Simulation summary

We ran SOGGA on NaAgGa2Se4 (I-4, #82) and found that its formation energy is -0.56 eV per atom.

When Tl5F3Br2 (C2/m, #12) is calculated with DFT-r2SCAN, the bulk modulus is 11 GPa.

When Mg at the Al position (site 2 of 4) in Ga2Al4AsSb5 (P3m1, #156) (substituted fraction x = 1/16) is calculated with PBEsol+D3(BJ) (remark: doubtful: it includes the strain energy of another functional's geometry), the substitution energy is 0.32 eV.

We ran HSE12s on a (100) slab of SrCu2As2 (P4/nmm, #129) (film thickness 6.4 Å) and found that its calculated band gap is 0.00 eV. Experimentally, bulk SrCu2As2 (I4/mmm) has a band gap of 0 eV (metallic, no gap).

We ran r2SCAN-L on a neutral N vacancy (site 1 of 2) in Ti8CN4 (R-3m, #166) (26-atom cell, chemical potentials of the pure elements) (remark: doubtful: it includes the strain energy of another functional's geometry) and found that its formation energy is 4.07 eV.

We ran DFT-PBEsol on a (110) slab of TaRuAu (I4mm, #107) (film thickness 7.0 Å) and found that its work function is 4.93 eV.

We ran HSE12+SOC on a (11-20) slab of Ba2PI (R-3m, #166) (film thickness 7.0 Å) and found that its calculated band gap is 1.46 eV.

When MgY2AlN (P4/mmm, #123) is calculated with DFT-PBEsol, the density of states within about 0.4 eV of the Fermi level is 0.253 states/eV per atom.

We ran r2SCAN+rVV10 on Y3ZnGa2 (P-3m1, #164) and found that its density of states within about 0.4 eV of the Fermi level is 0.507 states/eV per atom.

When a (001) slab of Sr2Au (Pnnm, #58) (film thickness 6.7 Å) is calculated with DFT-HSE06 (remark: doubtful: it includes the strain energy of another functional's geometry), the surface energy is 0.49 J/m².

When Br at the Se position in KLi2SbSe4 (I-42m, #121) (substituted fraction x = 1/16) is calculated with MS1 (remark: doubtful: it includes the strain energy of another functional's geometry), the substitution energy is -0.19 eV.

We ran r2SCAN+rVV10 on B2 TiCo (Pm-3m) and found that its density of states within about 0.4 eV of the Fermi level is 0.637 states/eV per atom, its spin polarisation near the Fermi level is 63.60 % and its largest spin moment on one atom is 1.393 μB.

When CeHg (Pm-3m, #221) is calculated with r2SCAN+SOC, the magnetic moment is 0.69 μB per atom.

When Sr2IrN2 (I4/mmm) is calculated with TM, the formation energy is -0.56 eV per atom.

We ran DFT-r2SCAN on In at the Si position in orthorhombic zinc silicon nitride (Pna21, #33) (substituted fraction x = 1/8) and found that its lattice constant a is 5.315 Å, its lattice constant b is 6.305 Å, its lattice constant c is 5.094 Å, its mean distance from the doped site to its 4 nearest neighbours is 2.079 Å and its change in volume per atom is 3.853 %.

When a (100) slab of Ra2PdO3 (Immm, #71) (film thickness 7.9 Å) is calculated with DFT (LDA), the density of states within about 0.2 eV of the Fermi level is 0.255 states/eV per atom.

We ran DFT-PBEsol on CoNiAl12 (P-1, #2) and found that its volume is 15.2 Å³ per atom.

We ran r2SCAN+SOC on Au substituting for Zr in Al4Zr2C5 (R-3m) (1 in 8) and found that its substitution energy is 7.09 eV.

We ran DFT-HSE06 on a (10-10) slab of In2GaAs2Sb (P-3m1, #164) (film thickness 6.8 Å) and found that its calculated band gap is 0.00 eV.

We ran r2SCAN+SOC on Au substituting for Sc in Sc2C (P-3m1) (1 in 18) and found that its density of states within about 0.4 eV of the Fermi level is 0.647 states/eV per atom.

We ran DFT-HSE06 on the (11-20) surface of RbNaHg2Br6 (R-3) (10.7 Å film) and found that its calculated smallest direct gap is 3.797 eV.

When Li at the Si position in xifengite (Fe5Si3) (substituted fraction x = 1/12) is calculated with DFT-PBEsol, the substitution energy is 2.47 eV.

When a (010) slab of Ga3Al2NP4 (Cm, #8) (film thickness 7.5 Å) is calculated with rMS-RPBEl (remark: doubtful: it includes the strain energy of another functional's geometry), the surface energy is 0.68 J/m².

When Mg9In2Al (P4/mmm, #123) is calculated with DFT-HSE06, the density of states within about 0.4 eV of the Fermi level is 0.351 states/eV per atom.